* TiWO$_{4}$ (space group Cmmm, #65), +1.5% biaxial (001) strain at constant perpendicular cell length: DFT (PBEsol) computed band-gap energy 0.0 eV
* Ni$_{3}$ZnO$_{4}$ (space group R$\bar{3}$m, #166), +2% (0001) biaxial strain: DFT (PBEsol) computed band-gap energy 0.7 eV
* NbAlO$_{4}$ (space group P$\bar{4}$m2, #115): HSE06@PBE computed band-gap energy 4.3 eV
* zinc-blende ZnSe (space group F-43m): PBE0 computed band-gap energy 2.7 eV; vs observed: band gap 2.8 eV (cubic)
* ZnMg$_{3}$S$_{2}$Se$_{2}$ (space group I4/mmm, #139), under uniaxial strain of +0.75% in the [100] direction: DFT (PBE) computed band-gap energy 0.2 eV
* Ti4AlN3 (space group P63/mmc), -1.6% biaxial strain in the (0001) plane: DFT (PBEsol) computed band-gap energy 0.0 eV; vs observed: unstrained Ti4AlN3 (P63/mmc): band gap 0 eV (a metal, no gap)
* CrHfN$_{2}$ (space group P$\bar{6}$m2, #187), in the HfTiN$_{2}$ lattice: hybrid DFT (HSE06) computed band-gap energy 0.0 eV
* GaInAsSb (space group Pmm2, #25), under uniaxial strain of -2.25% in the [010] direction: BLYP computed band-gap energy 0.0 eV
* YNa$_{2}$Se$_{2}$F (space group Cmmm, #65): DFT (PBEsol) computed band-gap energy 1.2 eV
* LuLaO$_{3}$ (space group Pnma, #62): DFT (r2SCAN) (remark: doubtful: the k-points may have missed a band edge, or a crossing of bands) computed band-gap energy 5.1 eV; vs observed: optical gap 5.6 eV (perovskite)
* MoWS$_{4}$ (space group P$\bar{6}$m2, #187), under uniaxial strain of -1% in the [11$\bar{2}$0] direction: PBE0 computed band-gap energy 2.0 eV; vs observed: unstrained MoWS4 (alloy, P63/mmc): band gap 1.4 eV (photoluminescence at ambient conditions)
* WTa$_{2}$CN$_{2}$ (space group Amm2, #38): rev-vdW-DF2 computed band-gap energy 0.0 eV
* MoWTaN$_{3}$ (space group R3, #146), +4.5% biaxial (0001) strain at constant perpendicular cell length: DFT (r2SCAN) computed band-gap energy 0.0 eV
* kieserite-type MgH$_{2}$SeO$_{5}$, +3% strain along [010], no Poisson relaxation: DFT (PBE) computed band-gap energy 3.3 eV
* Bi$_{2}$S$_{3}$ (space group Pnma, #62), under uniaxial strain of -2% in the [010] direction: hybrid DFT (HSE06) computed band-gap energy 1.8 eV; vs observed: unstrained Bi2S3 (orthorhombic, Pnma): band gap 1.3 eV
* V$_{3}$MoO$_{8}$ (space group C2/m, #12), -0.75% (001) biaxial strain: hybrid DFT (HSE06) computed band-gap energy 0.0 eV
* L12 Ru$_{3}$Nb: DFT-LDA computed band-gap energy 0.0 eV; vs observed: Ru3Nb (phase not stated): band gap 0 eV (a metal, no gap)
* ZnSc2SiO6 (space group I4/m), at 8 GPa: DFT-LDA computed band-gap energy 1.8 eV
* PtSe (space group P42/mmc): DFT (PBEsol) computed band-gap energy 0.0 eV
* HgCd$_{2}$S$_{2}$Se (space group P3m1, #156): PBE0 computed band-gap energy 1.5 eV
* ordered Ba0.5Ca0.5ZrO3 (space group Cmmm): PBE+rVV10L computed band-gap energy 3.1 eV
* Mn$_{2}$BiScO$_{6}$ (space group R3, #146): PBE0 (remark: doubtful: the step to a band edge, which was taken from another method's bands, may not hold here) computed band-gap energy 1.2 eV
* Na$_{3}$AsP$_{2}$H$_{18}$ (space group P$\bar{3}$m1, #164): hybrid DFT (HSE06) computed band-gap energy 0.9 eV
* Hf$_{2}$Sr$_{3}$O$_{7}$ (space group I4/mmm, #139), in the Sr$_{3}$Ti$_{2}$O$_{7}$ lattice: DFT (PBEsol) computed band-gap energy 3.9 eV